First-principles data

[r²SCAN] Rh₃Sb₂S₂ [I2₁3]: heat of formation = -0.44 eV atom⁻¹
[r²SCAN] Fe₂AlB₂ [Cmmm]: heat of formation = -0.31 eV atom⁻¹
[r²SCAN] Mn₂Rh₄AlSi [R3̄m]: largest atom-resolved magnetic moment = 3.79 μ_B, μ_0M = 1.00 T, absolute value of the spin polarization at E_F = 53 %, energy by which FM order is favored over the best competing order = 94 meV per magnetic atom
[r²SCAN] MgAl₆P₆Te [P6₃]: magnetization M = 0.00 μB per atom
[r²SCAN] Y₉Cu [P4/mmm]: mean atomic volume = 30.9 Å³/atom
[r²SCAN] β-iron tetraphosphide [C2/c]: ρ = 4.12 g/cm3, energy relative to competing phases = -69 meV/atom, cohesive energy (E_coh) = 3.99 eV atom⁻¹; vs measured: FeP4 (monoclinic, P21/c): density = 4.13 g/cm³ (298 K, X-ray density)
[HSE] aluminum tantalate [C2/m]: mean atomic volume = 11.7 Å³/atom; vs measured: volume = 11.73 Å³/atom (diffraction)
[GGA-PBE] L21 Co₂TaAl: mean atomic volume = 13.2 Å³/atom